trigonal Al2NP in P3m1, trigonal by DFT-LDA -> formation energy -0.90 eV per atom
Be2GaN2Cl in P-6m2, on the lattice of Be2LuN2Cl by GGA-PBEsol -> mean electron effective mass 0.23 electron masses
bcc Na by PW91 -> volume 36.5 Å³ per atom [experiment: volume 37.71 Å³/atom (5 K, diffraction)]
tetragonal LiSbO2 in P4mm, tetragonal, ε_[110] = +1.6%, uniaxial by rev-vdW-DF2 -> energy relative to the unstrained cell 2.144 meV/atom, uniaxial stress, positive in tension 2.862 GPa
trigonal GaAlNAs in P3m1, trigonal by PET-MAD-S 1.6 (machine-learned potential) -> volume 16.1 Å³ per atom
monoclinic TiSnS2Se2 in C2/m, monoclinic, ε_[010] = +1%, uniaxial by PBE+D3(BJ) -> volume 22.2 Å³ per atom
rhombohedral KNbO3 in R3m, +2% biaxial strain in the (0001) plane, other dimensions held by GW (G₀W₀@PBEsol) -> computed band gap 4.43 eV
tetragonal Rb5F4I in P4/mmm, tetragonal, at p = 1.5 GPa by HSE06@PBE -> computed smallest direct gap 4.250 eV
Sb4SSeTe4 in C2/m by PBE+D3(BJ) -> formation energy -0.20 eV per atom
hexagonal ordered W0.5Mo0.5S2 in P-6m2, hexagonal, (0001) in-plane biaxial strain of +3% by B3PW91 -> computed band gap 1.29 eV [experiment: unstrained W0.5Mo0.5S2 (alloy, P63/mmc): band gap 1.4 eV (photoluminescence at ambient conditions)]
alpha-W2C in P-3m1, trigonal, under biaxial strain of +1.6% in the (0001) plane, other dimensions fixed by GGA-PBEsol (remark: without LO-TO splitting) -> highest zone-center phonon frequency 623 cm⁻¹
AuNi2Sn in Fm-3m, on the lattice of PdNi2Sn by revPBE -> density of states within about 0.2 eV of the Fermi level 0.559 states/eV per atom, mean Fermi velocity 6.320 10⁵ m/s, largest spin moment on one atom 0.000 μB